First-principles data

PET-OMat-S (machine-learned potential) predicts that W₂CoNi (Pmmm) (remark: without LO-TO splitting) has a highest optical phonon frequency at Γ of 237 1/cm. In experiments on unstrained VC (Fm-3m), the volume is 9.14 Å³/atom (diffraction). r²SCAN predicts that rocksalt VC (biaxially strained by -2% in the (001) plane) has an average volume per atom of 8.6 A^3/atom. GGA-PBEsol gives ordered Hf₀.₅Zr₀.₅O₂ (P4̄m2) (+4.5% shear deformation between [001] and [110]) an average nearest-neighbor distance of 2.062 Å, a minimum first-shell coordination distance d_min of O of 2.055 Å and a longest O bond length in the first coordination shell of 2.072 Å. SevenNet-0 (machine-learned potential) predicts that PdCoGeSi (Pm) has a B0 of 164 GPa. MEAM (force field) predicts that FeCoNi₂ (Cm) has a B0 of 195 GPa. optB88-vdW predicts that SiGe2C (P-4m2) (+0.5% uniaxial strain along [100]) has an average volume per atom of 17.2 A^3/atom. Experiment gives Si3N4 (β, P63) a formation enthalpy of -852 kJ/mol. MACE-MPA-0 (machine-learned potential) gives willemite-II Si₃N₄ (I4̄3d) an E_form of -1.05 eV per atom. GFN1-xTB (tight binding) gives SnSiGe2 (P3m1) (-3% uniaxial strain along [11-20]) a total energy per atom referenced to zero strain of 5.071 meV/atom and an applied uniaxial stress (σ > 0 for tension) of -2.115 GPa. MACE-MPA-0 (machine-learned potential) gives GaBP₂ (R3m) a C44 of 44.41 GPa. In the lab, Si (Fd-3m) shows a transverse speed of sound of 5.34 km/s. In the lab, Si (phase not stated) shows a Debye temperature of 647 K (elastic-limit (low-temperature) value, semiconducting phase). CHGNet 0.3.0 (machine-learned potential) gives R8 Si (R-3) an aggregate shear-wave velocity VS of 2.153 km s⁻¹ and an elastic-constant Debye temperature TD of 272.0 K. Experiment gives Al2O3 (R-3c) a volume of 8.50 Å³/atom (diffraction). SevenNet-0 (machine-learned potential) gives Al₂O₃ (R3̄) an average volume per atom of 9.2 A^3/atom. In experiments on Ba0.5Sr0.5TiO3 (alloy, Pm-3m), the smallest direct gap is 3.96 eV (film, optical transmittance). AM05 predicts that ordered Ba₀.₅Sr₀.₅TiO₃ (Pm) has a computed lowest direct bandgap of 2.609 eV. GGA-PBE predicts that RbAlO₂ (Pna2₁) (biaxially strained by -3% in the (001) plane) has an effective mass of electrons of 0.39 m₀. GGA-PBEsol gives ordered Hf₀.₅Zr₀.₅SiO₄ (I4̄m2) (biaxially strained by -4.5% in the (110) plane) (remark: doubtful) a total energy per atom referenced to zero strain of 49.13 meV/atom. r²SCAN predicts that SnZn₂SeTe₂ (P3̄m1) has a mass density of 6.615 g/cm³, an average nearest-neighbor distance of 2.854 Å, an a of 4.093 Å, a lattice parameter c of 10.10 Å and a Zn-site bond length averaged over the 6 nearest neighbours of 2.817 Å. MACE-MPA-0 (machine-learned potential) gives SrClI (F4̄3m) an average volume per atom of 36.7 A^3/atom. SCAN gives CaAl2ZrO6 (P4/mmm) a mh* (harmonic average over directions) of 0.789 m₀, a shear modulus (VRH average) of 154.1 GPa, an E_Hill of 375.5 GPa, a C11 of 421.1 GPa and a C12 of 127.9 GPa. PET-OMAD-S (machine-learned potential) gives TiWO₅ (I4mm) (under 8 GPa) an average volume per atom of 16.3 A^3/atom. GGA-PBEsol predicts that ordered Hf₀.₆Zr₀.₄N (I4/mmm) has a C33 of 608.8 GPa, a C44 of 125.6 GPa, a ν_VRH of 0.256, a polycrystalline longitudinal elastic wave velocity vl of 6.649 km s⁻¹, an aggregate shear-wave velocity VS of 3.807 km s⁻¹ and an elastic-constant Debye temperature TD of 557.6 K. PET-OMat-S (machine-learned potential) predicts that GeSi3 (C2/m) (at 1 GPa) has an average volume per atom of 20.9 A^3/atom. In experiments on unstrained CdS (sphalerite, F-43m), the band gap is 2.42 eV (298 K). GGA-PBEsol gives zincblende CdS (F4̄3m) (biaxially strained by -0.75% in the (110) plane) a computed lowest direct bandgap of 0.999 eV. r2SCAN+SOC gives IrRhAl₆ (P6̄m2) an electronic density of states near the Fermi level (within about 0.2 eV) of 0.256 states/eV per atom. GGA-PBEsol predicts that PbSn3O4H6 (Fm-3m) (at 12 GPa) has an a of 10.34 Å, a mass density of 7.623 g/cm³, an average nearest-neighbor distance of 2.027 Å and a Sn-site bond length averaged over the 8 nearest neighbours of 2.041 Å. GGA-PBE predicts that BaMgTe₂O₇ (Ama2) (ε_[100] = +3%, uniaxial) (remark: doubtful) has a mh* (harmonic average over directions) of 2.157 m₀.